According to MACE-MPA-0 (machine-learned potential), Ti6PdPt (space group Pm-3, No. 200) (remark: without LO-TO splitting) has a highest phonon wavenumber at q = 0 (without LO–TO splitting) of 299 cm^-1.
At the PET-OMat-S (machine-learned potential) level, SnHg2Zn2Se5 (space group R3m) (remark: without LO-TO splitting) shows a highest phonon wavenumber at q = 0 (without LO–TO splitting) of 197 cm^-1.
At the PBEsol level, CaSnN2 (space group Pmmn, No. 59) (remark: without LO-TO splitting) shows a highest phonon wavenumber at q = 0 (without LO–TO splitting) of 720 cm^-1.
According to MACE-MPA-0 (machine-learned potential), Li2Ta2SeO3 (space group P3m1, No. 156) (remark: without LO-TO splitting) has a highest phonon wavenumber at q = 0 (without LO–TO splitting) of 541 cm^-1.
According to PET-OMAD-S (machine-learned potential), Au2InAlSSe3 (space group P1, No. 1) (remark: without LO-TO splitting) has a highest phonon wavenumber at q = 0 (without LO–TO splitting) of 390 cm^-1.
According to PET-MAD-S 1.6+D3(BJ) (machine-learned potential), C28H24N2O4S4 (space group P-1) (at 1 GPa) (remark: without LO-TO splitting) has a highest phonon wavenumber at q = 0 (without LO–TO splitting) of 3225 cm^-1.
According to MACE-MPA-0 (machine-learned potential), Y3Fe3Sn (space group Cmcm, No. 63) (remark: without LO-TO splitting) has a highest phonon wavenumber at q = 0 (without LO–TO splitting) of 240 cm^-1.
According to EAM (force field), FePt3Ni3 (space group R3m, No. 160) (remark: without LO-TO splitting) has a highest phonon wavenumber at q = 0 (without LO–TO splitting) of 286 cm^-1.
According to PBEsol, rock-salt barium sulfide (+2.4% biaxial strain in the (111) plane, other dimensions held) (remark: without LO-TO splitting) has a highest phonon wavenumber at q = 0 (without LO–TO splitting) of 130 cm^-1. Measurements on unstrained BaS (Fm-3m) find a highest zone-centre phonon of 150 cm⁻¹ (infrared reflection TO mode).
According to LDA, a freestanding sheet of PbFI (+1% uniaxial strain in its plane, at right angles to a shortest lattice vector) (remark: without LO-TO splitting) has a highest phonon wavenumber at q = 0 (without LO–TO splitting) of 348 cm^-1.
At the LDA level, δ-titanium nitride (remark: without LO-TO splitting) shows a highest phonon wavenumber at q = 0 (without LO–TO splitting) of 550 cm^-1.
At the PBEsol level, Al5P2As3 (space group I-4m2, No. 119) (remark: without LO-TO splitting) shows a highest phonon wavenumber at q = 0 (without LO–TO splitting) of 439 cm^-1.